tetragonal GeHfO4 [I4_1/a, No. 88] by revPBE => volume 11 Å^3/atom [experiment: volume 10.34 Å³/atom (diffraction)]